Formula	Space group	System	Functional	ΔEf [eV/atom]	observed
Ba2PdO4	I4/mmm, #139	-	DFT (r2SCAN)	-1.98	-
La2PdH2O2	Cmce, #64	-	DFT (r2SCAN)	-2.11	-
NaFe4Sb12 skutterudite	-	-	DFT (PBE)	-0.07	-
NH4Se2Br3	P-1, #2	-	r²SCAN+D4	-0.37	-
NaBO2	I-42d, #122	-	DFT (r2SCAN)	-2.36	NaBO2 (R-3c): formation enthalpy = -234 kcal/mol (polycrystal, 298 K, solution calorimetry)
davemaoite (CaSiO3)	Pm-3m, #221	-	r²SCAN0	-3.14	CaSiO3 (pseudo-wollastonite): formation enthalpy = -1628.4 kJ/mol, or -3.3754 eV/atom (298 K)
Ba2NiCoO6	C2/m, #12	-	r²SCAN+U	-1.92	-
BOF	Amm2, #38	-	DFT (r2SCAN)	-2.70	B3O3F3 (phase not stated): formation enthalpy = -2454 kJ/mol, or -2.826 eV/atom (298.15 K, solution calorimetry)
Ba2LaOsO6	R-3, #148	-	hybrid DFT (HSE06)	-2.49	-
K3OF	R3c	-	DFT (r2SCAN)	-1.82	-
PtSnBr6	R3, #146	-	rev-vdW-DF2	-0.47	-
orthorhombic Ca2Si	Pnma	no spin	r²SCAN+rVV10	-0.56	Ca2Si (Pnma): formation enthalpy = -168 kJ/mol, or -0.5804 eV/atom (powder, 298 K, Knudsen effusion mass spectrometry and microbalance)
K2PtAs2Se6	P-3, #147	-	r²SCAN+rVV10	-0.62	-
Pt5AlP	P4/mmm, #123	-	DFT (r2SCAN)	-0.66	-
HfCrSi	Pnma	-	DFT (r2SCAN)	-0.60	-
FeO2H	P2/c, #13	-	r²SCAN+rVV10	-1.42	FeO2H (Pnma): formation enthalpy = -560.8 kJ/mol (powder, 298.15 K, acid-solution calorimetry)